Computed values

CrN (space group F-43m) was studied in r2SCAN, where its formation energy equals -0.67 eV/atom. When CrN (Fm-3m) is measured, the formation enthalpy is -123.1 kJ/mol, or -0.6379 eV/atom (298 K).
Within r2SCAN, SrCu2Sb2 (space group P4/nmm) is found to have a formation energy of -0.50 eV/atom.
Within r2SCAN, Mn2Co3IrSi2 (space group P-4m2) is found to have a formation energy of -0.52 eV/atom.
Within r2SCAN, K4P2O7 (space group Amm2) is found to have a formation energy of -2.39 eV/atom. Experiment gives K4P2O7 (phase not stated) a formation enthalpy of -3202 kJ/mol, or -2.553 eV/atom.
Within r2SCAN0, NaCaY2F9 (space group P63) is found to have a formation energy of -4.32 eV/atom.
WTc4N3 (space group P-6m2) was studied in r2SCAN, where its formation energy equals -0.24 eV/atom.
Within r2SCAN, WOsGe (space group Pnma) is found to have a formation energy of 0.27 eV/atom.
hexagonal MoTe2 was studied in PBE, where its formation energy equals -0.27 eV/atom. In experiments on MoTe2 (P21/m), the formation enthalpy is -84 kJ/mol (powder, 298.15 K, quoted from O'Hare and Hope).
Within r2SCAN, Ca2HgGe (space group Fm-3m) is found to have a formation energy of -0.67 eV/atom.
Sc5Mg3Ni2Cd2 (space group F-43m) was studied in r2SCAN, where its formation energy equals -0.29 eV/atom.
Within PBE, Pd9In (space group P4/mmm) is found to have a formation energy of -0.18 eV/atom. As measured, Pd0.9In0.1 (alloy, Fm-3m) has a formation enthalpy of -22.61 kJ/mol (320 K, liquid-tin solution calorimetry).
Within r2SCAN, PdGeTeO6 (space group C2) is found to have a formation energy of -1.07 eV/atom.